Within r²SCAN+rVV10, Ba2P7Cl [P2_1/m] is found to have a mean atomic volume of 25 A^3/atom. When it is measured, the volume is 25.27 Å³/atom (diffraction).

Within r²SCAN, of the electrons alone, at long wavelengths, BeF2 [P4_12_12] is found to have a Δn of 0.004 and a RI of 1.341. As measured, BeF2 (amorphous) has a refractive index of 1.275 (visible light, printed wavelength doubtful).

Within r²SCAN+rVV10, CsUVO6 [P2_1/c] is found to have a frequency of the lowest-lying optical mode of 45 cm⁻¹ and a highest phonon frequency at Γ with the non-analytical term correction of 1027 cm⁻¹.

ScS [P63/mmc] was studied in linear response in PBEsol, where its λ_ep equals 0.34. In the lab, ScS (rocksalt, Fm-3m) shows an electron–phonon coupling constant of 0.61 (ceramic, by McMillan's formula, specific heat with McMillan formula).